Simulation summary

LDA run on ordered Sc₀.₈In₀.₂N in Immm, -1.2% uniaxial deformation along [001] finished: mean atomic volume = 11.1 Å³/atom
LDA run on cristobalite-type BPO4 in I-4 finished: mean atomic volume = 10.1 Å³/atom; vs measured: volume = 10.38 Å³/atom (diffraction)
PBE run on CdSnSi₂O₇ in C2, +0.75% (001) biaxial strain finished: mean atomic volume = 12.5 Å³/atom
PET-OMat-S (machine-learned potential) run on LaSc in P4/mmm finished: mean atomic volume = 30.6 Å³/atom
r2SCAN+D3(BJ) run on MnC2O6 in P21/c finished: mean atomic volume = 13.3 Å³/atom; vs measured: MnC2O6 (C2/c): volume = 14.68 Å³/atom (diffraction)
MACE-MPA-0 (machine-learned potential) run on lanthanum lutetium oxide (LaLuO₃) in C2/m, +1.5% uniaxial deformation along [010] finished: mean atomic volume = 14.9 Å³/atom
LDA run on ordered Hg₀.₅Zn₀.₅S in P3m1, -1% (0001) biaxial strain finished: mean atomic volume = 21.3 Å³/atom
PET-OMat-S (machine-learned potential) run on aluminum orthovanadate (AlVO₄) in P-42₁m finished: mean atomic volume = 10.0 Å³/atom
MS2 run on stannic oxide (SnO₂) in P3₂21 finished: mean atomic volume = 16.6 Å³/atom; vs measured: SnO2 (P42/mnm): volume = 11.91 Å³/atom (diffraction)
r2SCAN+SOC run on palladium (Pd), P = 3 GPa finished: mean atomic volume = 14.7 Å³/atom; vs measured: Pd (Fm-3m) at ambient pressure: volume = 14.71 Å³/atom (diffraction)
PBEsol run on molybdenum diphosphide (MoP₂) in C2/m, -1% uniaxial deformation along [010] finished: mean atomic volume = 14.2 Å³/atom
MACE-MPA-0 (machine-learned potential) run on α-HMnO₂, initial structure: Pnma (remark: not the ground state) finished: mean atomic volume = 9.2 Å³/atom; vs measured: volume = 8.72 Å³/atom (diffraction)
PBEsol run on CrPt₂CoO₄ in C2/m, -0.75% (001) biaxial strain finished: mean atomic volume = 10.4 Å³/atom
LDA run on Zn₂AsI in R3m, P = 2 GPa finished: mean atomic volume = 24.0 Å³/atom
PBE+U run on LaV₄Ag₃O₁₂ in C2/m finished: mean atomic volume = 11.3 Å³/atom
LDA run on trigonal tellurium in P3₁21 finished: mean atomic volume = 31.4 Å³/atom; vs measured: volume = 33.77 Å³/atom (diffraction)
PBE+D3(BJ) run on WSSe in R3m finished: mean atomic volume = 18.5 Å³/atom
PET-OMAD-S (machine-learned potential) run on TaSbO5 in I4mm finished: mean atomic volume = 18.5 Å³/atom
PBE run on ordered Sn₀.₅Ge₀.₅O₂ in P2₁/c, +1% (001) biaxial strain finished: mean atomic volume = 11.3 Å³/atom
PBE run on TaSi₅C₅Sn in P3 finished: mean atomic volume = 12.4 Å³/atom
TPSS run on Sr2ZrTiO6 in P4/mmm finished: mean atomic volume = 13.3 Å³/atom
PET-MAD-S 1.6+D3(BJ) (machine-learned potential) run on PbZnTe₂ in P-4m2 finished: mean atomic volume = 36.5 Å³/atom
MACE-MPA-0 (machine-learned potential) run on Bi₄NO₄I in C2/m finished: mean atomic volume = 20.1 Å³/atom
r2SCAN run on Sr₂TiNbO₆ in P4/mmm finished: mean atomic volume = 12.6 Å³/atom